| formula | space group | system | method | volume per atom [Å³/atom] | expt. |
|---|---|---|---|---|---|
| tetragonal Ba3SnTi2O9 | No. 123 | +1.6% uniaxial strain along [001] | PET-OMat-S (machine-learned potential) | 14 | - |
| wurtzite beryllium oxide | No. 186 | - | PET-OMAD-S (machine-learned potential) | 7 | volume = 6.90 Å³/atom (diffraction) |